Computed values

According to DFT (r2SCAN), Mn2NiPt9 [P-3m1, No. 164] (+0.8% (0001) biaxial strain) has a total magnetic moment per atom of 0.91 μB/atom.
According to PBEsol+SOC, plutonium trichloride [P6_3/m, No. 176] (+4.5% (0001) biaxial strain) has a total magnetic moment per atom of 1.17 μB/atom.
At the SCAN+rVV10 level, HI2Nd [P6_3/mmc, No. 194] (at the lattice parameters of LaHI2) shows a total magnetic moment per atom of 0.75 μB/atom.
At the optB88-vdW level, Ag3Ti [P6_3/mmc, No. 194] (+2% biaxial strain parallel to (0001), zero out-of-plane strain) shows a total magnetic moment per atom of 0.29 μB/atom.
According to hybrid DFT (HSE06), cobalt orthovanadate [P-1, No. 2] has a total magnetic moment per atom of 0.69 μB/atom.
According to DFT (r2SCAN), Fe6PbSi [P4/mmm, No. 123] (remark: doubtful: it relaxed to a cell whose proportions differ from the given one's by over 8%) has a total magnetic moment per atom of 1.95 μB/atom.
At the r²SCAN-L level, Au3Fe [Pmmn, No. 59] shows a total magnetic moment per atom of 0.80 μB/atom. As measured, Au3Fe (alloy, Fm-3m) has a saturation moment per atom of 0.725 μB.
At the N12-SX level, F6NiSn [R-3, No. 148] shows a total magnetic moment per atom of 0.25 μB/atom.
According to DFT (r2SCAN), TiFeNiAl [F-43m] (+3% biaxial strain in the (001) plane) has a total magnetic moment per atom of 0.25 μB/atom.
According to r²SCAN+rVV10, Ba2V3O9 [P21] (+1% biaxial strain in the (001) plane) has a total magnetic moment per atom of 0.07 μB/atom.
At the LAK level, CMn2Sb [P6_3/mmc, No. 194] (at the lattice parameters of Nb2CSb) shows a total magnetic moment per atom of 1.83 μB/atom.
According to MGGAC, Ba2LaO6Ru [R-3, No. 148] (remark: not the ground state) has a total magnetic moment per atom of 0.30 μB/atom.